PET-OMat-S+D3(BJ) (machine-learned potential) run on In3Ga3Sb2P4 (Cm) finished: aggregate compressional wave velocity VP = 4.471 km/s, transverse sound velocity vt of the polycrystalline aggregate = 2.463 km/s, θD from elastic constants = 278.0 K
hybrid DFT (HSE06) run on 8H-ZnS (P63mc), -3.6% biaxial strain in the (10-10) plane (remark: without LO-TO splitting) finished: top zone-centre optical mode = 360 cm⁻¹ [expt.: unstrained ZnS (F-43m): highest zone-centre phonon = 277 cm⁻¹ (Raman scattering at room temperature)]
CHGNet 0.3.0 (machine-learned potential) run on CsCl-type rhodium aluminide, (110) biaxial strain, ε = -2% (remark: without LO-TO splitting) finished: top zone-centre optical mode = 212 cm⁻¹
DFT-PBEsol run on Hg3PbSe4 (P-43m) finished: formation energy per atom = -0.19 eV per atom